With HSE06, we obtain for a neutral Ba vacancy in BaMnPtO6 (P312) (54-atom cell) a calculated largest eigenvalue gap in the neighborhood of the Fermi level of 0.624 eV, a calculated HOMO-LUMO energy gap ΔE_HL of 0.000 eV, a net spin magnetic moment per cell of 4 Bohr magnetons and a largest local spin magnetic moment μ_spin of 2.868 Bohr magnetons.
With HSE06, we obtain for Cd substituting for Ag in AgAl7 (Fm-3m) (1 in 4) (remark: doubtful: it includes the strain energy of another functional's geometry) an energy of substitution of 0.4 eV.
With r2SCAN+SOC, we obtain for SrLaIr2Ge4 (Amm2) (remark: doubtful: it includes the strain energy of another functional's geometry) an E_form of -0.8 eV/atom.
Calculations on Ni substituting for Cr (NiCr) in GaCrSe3 (Cc) (1 out of 6) with PET-OMat-S (machine-learned potential) (remark: doubtful: it includes the strain energy of another functional's geometry) yield an energy of substitution of 1.3 eV.
Calculations on AuKRbAs (Ama2) with PBEsol yield a B_0 of 21 GPa.
With PBEsol, we obtain for a neutral La vacancy (9-fold site) in La8SiSb5 (I-4) (28-atom cell) a density of electronic states g(E) within roughly 0.4 eV on either side of the Fermi level of 0.788 states/eV per atom.
Calculations on a (100)-oriented CuMoTi surface (P4/nmm) (t_film = 4.7 Å) with r2SCAN yield a surface energy of 2.7 J/m².
With vdW-DF2, we obtain for SnBeSb2 (I-42d) (remark: doubtful: the gap is so narrow that the bands may be crossed or inverted) a calculated energy band gap of 0.1 eV.
With r2SCAN, we obtain for Ag substituting for Pt (AgPt) (next to 12 Pt) in Pt4Mo (I4/mmm) (with 12.5% silver) a unit cell dimension a of 2.767 angstrom, a c-axis length of 20.09 angstrom, an average of the 12 shortest interatomic distances from the doping site of 2.823 angstrom and a relative change in mean atomic volume of 0.983 %.
With PBEsol, we obtain for a (110)-oriented PbRhZrLi surface (F-43m) (t_film = 11.5 Å) an E_vac − E_F of 3.4 eV.
With PBEsol, we obtain for PdGdKO3 (C2/m) a unit cell dimension a of 12.93 angstrom, a lattice parameter b of 3.879 angstrom and a c-axis length of 7.320 angstrom. As measured, it has a = 13.021, b = 3.91, c = 7.321 Å (294 K, X-ray diffraction, on the paper's own axes).
With OFR2, we obtain for V5W2Cr (I4/mmm) a density of electronic states g(E) within roughly 0.4 eV on either side of the Fermi level of 1.153 states/eV per atom.
Calculations on PdRb2H4 (I4/mmm) with PBEsol yield an electron effective mass of 0.83 mₑ.
With PBEsol, we obtain for LiLuF4 (I41/a) a D_calc of 6.219 g/cc, an average nearest-neighbor distance of 1.941 angstrom, a unit cell dimension a of 5.122 angstrom, a c-axis length of 10.50 angstrom and a Lu–neighbour distance averaged over the 8 closest atoms of 2.233 angstrom. Experiment gives it a density of 6.19 g/cm³ (scheelite, single crystal) and a = 5.132, c = 10.59 Å (scheelite type).
With PBEsol+D3(BJ), we obtain for a (110)-oriented wurtzite-stannite copper cadmium germanium selenide surface (t_film = 10.4 Å) (remark: doubtful: it includes the strain energy of another functional's geometry) a surface energy of 0.5 J/m².
With r2SCAN+D3(BJ)-ATM, we obtain for PdPt3Se8 (R-3m) a density of electronic states g(E) within roughly 0.4 eV on either side of the Fermi level of 0.122 states/eV per atom.
Calculations on Cd substituting for Mg (site 1 of 5) in Mg15Y (P-6m2) (1 in 45) with PET-OMat-S (machine-learned potential) yield an energy of substitution of -0.3 eV.
Calculations on Rh3Pt2Co2 (Cm) with r2SCAN yield a net spin moment of 0.9 Bohr magnetons per atom.
With r2SCAN+D3(BJ), we obtain for a sheet of WSeTe (C2/m) (2 layers) a density of electronic states g(E) within roughly 0.2 eV on either side of the Fermi level of 0.236 states/eV per atom.
With PBEsol, we obtain for a (11-20)-oriented Co2RhLa6 surface (P-31m) (t_film = 10.4 Å) an E_vac − E_F of 2.7 eV.
Calculations on Hf2ZrTiPt4S16 (C2/m) with HSE06+D3 yield a calculated energy band gap of 1.4 eV.
With HSE06, we obtain for Ga2AuBa (R-3m) (remark: doubtful: it includes the strain energy of another functional's geometry) an E_form of -0.5 eV/atom.
Calculations on a (110)-oriented ordered Sr1.5Ca0.5Zn surface (P4/mmm) (t_film = 5.5 Å) with HSE12s yield a calculated energy band gap of 0.0 eV.
With PBEsol, we obtain for Si substituting for Ge (SiGe) in CoHfGe (P4/nmm) (1 out of 8) an energy of substitution of -0.5 eV.